DFT results

r²SCAN+rVV10 predicts that AlNb2B6 in P6/mmm, No. 191 has a formation energy of -0.53 eV per atom.

r²SCAN+rVV10 gives Al2Ge4O11 in P-1, No. 2 a formation energy of -2.22 eV per atom.

HSE06 gives In10CuAgS16 in P-4m2, No. 115 a formation energy of -0.66 eV per atom.

r²SCAN+rVV10 predicts that Cd2Sn2SbP3 in C2 has a formation energy of -0.11 eV per atom.

r²SCAN+U predicts that ordered Ba0.5Sr0.5Cu2V2O8 in I-42d, No. 122 has a formation energy of -2.13 eV per atom.

r²SCAN0 gives Ba3BO3As in P63/mmc, No. 194 a formation energy of -2.60 eV per atom.

r2SCAN gives Al2Pd5Y in I4/mmm, No. 139 a formation energy of -0.96 eV per atom.

r²SCAN+rVV10 predicts that Ge(SO4)2 in C2/c has a formation energy of -1.37 eV per atom.

r2SCAN gives TlSb in C2/m, No. 12 a formation energy of -0.01 eV per atom.

HSE06 predicts that Li3AlH6 in R-3 has a formation energy of -0.32 eV per atom. Measurements on it find a formation enthalpy of -311 kJ/mol (most negative of the experimental literature values in a review).

r²SCAN+rVV10 gives NbS2BrCl in P-1, No. 2 a formation energy of -1.15 eV per atom.

r2SCAN predicts that MnP-type MoAs in Pnma, No. 62 has a formation energy of -0.27 eV per atom.

r2SCAN predicts that PtIn6Ga2O8 in Fm-3m has a formation energy of -1.67 eV per atom.

r2SCAN gives HfScSi2 in Amm2, No. 38 a formation energy of -0.84 eV per atom.

r2SCAN predicts that SrBPO5 in P3121, No. 152 has a formation energy of -2.91 eV per atom.

r2SCAN gives Zr2ScSb in I-4, No. 82 a formation energy of -0.61 eV per atom.

r²SCAN+rVV10 gives InCdSbTe in Pmn21, No. 31 a formation energy of -0.34 eV per atom.

r2SCAN predicts that tetragonal LaOF in P4/nmm has a formation energy of -4.16 eV per atom. Experiment gives LaOF (R-3m) a formation enthalpy of -1211 kJ/mol, or -4.184 eV/atom (powder, 298 K, oxide melt drop solution calorimetry).

r²SCAN+rVV10 predicts that Mg2SnSiP4 in I-4 has a formation energy of -0.46 eV per atom.

HSE06+D3 predicts that In3CuSb2Te2 in P-4m2, No. 115 has a formation energy of -0.21 eV per atom.

r²SCANh predicts that jeppeite (K2Ti6O13) in C2/m has a formation energy of -3.23 eV per atom.

r²SCAN+rVV10 predicts that Bi2Ca5Sb2 in Cmce, No. 64 has a formation energy of -1.09 eV per atom.

r²SCAN0 predicts that BeCd3Te4 in P-43m, No. 215 has a formation energy of -0.61 eV per atom.

r2SCAN predicts that 6H-perovskite Ir2MgBa3O9 has a formation energy of -2.16 eV per atom.

r2SCAN predicts that In2Lu2Ba3O9 in R32, No. 155 has a formation energy of -2.84 eV per atom.

r2SCAN gives Ce3Pt8Au in R3m a formation energy of -1.00 eV per atom.

r2SCAN predicts that V2Zr2C3 in C2/m, No. 12 has a formation energy of -0.81 eV per atom.

HSE06 gives beta-Li3TaO4 in C2/c a formation energy of -2.58 eV per atom.

r2SCAN predicts that Cs3CO3F in R-3c, No. 167 has a formation energy of -2.11 eV per atom.

r2SCAN gives RuCoCaO5 in P-1, No. 2 a formation energy of -1.74 eV per atom.

HSE06 gives Na2Ti12O25 in P1 a formation energy of -3.11 eV per atom.

r2SCAN predicts that Co2Pt3 in I4/mmm has a formation energy of -0.14 eV per atom.